When Ga5As4P (Imm2) is calculated with SCAN+rVV10, the volume is 22 Å³ per atom.
We ran HSE06 hybrid DFT on LaZn2HgSi (Fmm2) and found that its volume is 21 Å³ per atom.
We ran DFT (PBEsol) on Al (I4/mmm) and found that its volume is 17 Å³ per atom. In the lab, Al (Fm-3m) shows a volume of 16.41 Å³/atom (diffraction).
We ran HSE06 hybrid DFT on ScMn2Si2 (I4/mmm) (remark: doubtful) and found that its volume is 17 Å³ per atom.
When LaHgS2 (Pmma) is calculated with N12, the volume is 24 Å³ per atom.
We ran WC on Zr2TiAu (P4/mmm) and found that its volume is 19 Å³ per atom.
We ran OFR2 on Zr3Ti3Ge2Si (P-62m) and found that its volume is 18 Å³ per atom.
When CaCdAsH (P63mc) (+1.5% uniaxial strain along [11-20]) is calculated with B1WC, the volume is 20 Å³ per atom.
We ran r2SCAN-L on Ga2AlP2As (I-4m2) (-0.75% biaxial strain in the (001) plane) and found that its volume is 21 Å³ per atom.
When TiRuNiAl (P4mm) is calculated with DFT-LDA, the volume is 13 Å³ per atom.
When BaCaSr2Au8 (C2/m) is calculated with DFT (PBEsol), the volume is 24 Å³ per atom.
We ran PET-MAD-S 1.6 (machine-learned potential) on SnGePb6 (P3m1) and found that its volume is 38 Å³ per atom.
When IrSnSe4 (C2/m) (+0.8% biaxial strain in the (100) plane) is calculated with HSE06+D3(BJ), the volume is 22 Å³ per atom.
We ran DFT (PBEsol) on Cu3Sn (P63/mmc) (+3% biaxial strain in the (11-20) plane) and found that its volume is 14 Å³ per atom. In experiments on unstrained Cu3Sn (Cmcm), the volume is 14.27 Å³/atom (293 K, diffraction).
We ran r2SCAN+SOC on BaMgS2 (Pmmn) and found that its volume is 26 Å³ per atom.
We ran HSE06 hybrid DFT on HfTi3CN (Amm2) and found that its volume is 13 Å³ per atom.
We ran r2SCAN meta-GGA on Ag2ZnTiTe4 (I-4) and found that its volume is 31 Å³ per atom.
We ran r2SCAN meta-GGA on In4Co4BiSb3 (P-43m) (+1% uniaxial strain along [110]) and found that its volume is 20 Å³ per atom.
When TiCo2Al2 (I4/mmm) (at 6 GPa) is calculated with DFT (PBEsol), the volume is 13 Å³ per atom.
We ran BEEF-vdW on double perovskite Sr2AlTaO6 (Fm-3m) (-2.4% uniaxial strain along [001]) and found that its volume is 12 Å³ per atom.
We ran HSE06+D3(BJ) on ZrSn2Se4Te2 (P3m1) (-0.75% biaxial strain in the (0001) plane) and found that its volume is 26 Å³ per atom.
When BaCa3O4 (Cmmm) is calculated with DFT (PBEsol), the volume is 15 Å³ per atom.
We ran PET-OMAD-S+D3(BJ) (machine-learned potential) on InGaZnO4 (R3m) (+2% uniaxial strain along [0001]) and found that its volume is 12 Å³ per atom.
When VP4 (C2/c) (-0.8% biaxial strain in the (100) plane) is calculated with DFT (PBEsol), the volume is 15 Å³ per atom.